Calculated properties

formula & symmetry & case & method & remark & result & lab value \\
\hline
rutile TiO2 & P42/mnm & -1.5% biaxial strain in the (100) plane & GFN1-xTB (tight binding) & - & atomic volume 9.1 Å³/atom & unstrained TiO2 (P42/mnm): volume = 10.40 Å³/atom (diffraction) \\
Ga3PAsSb & Imm2 & +2.4% strain along the [001] axis, no transverse cell relaxation & PBE+D3 & doubtful: the gap is so narrow that the bands may be inverted & reciprocal of the direction-averaged inverse hole effective mass 0.062 m_e & - \\
Al3Ru & P-6m2 & - & DFT-PBEsol & - & atomic volume 15.1 Å³/atom & - \\
AlN & Fm-3m & -1% biaxial strain in the (111) plane & MACE-MPA-0 (machine-learned potential) & - & energy relative to the unstrained structure 3.657 meV atom⁻¹; mean in-plane stress σ_∥ (positive = tensile) -7.260 GPa & - \\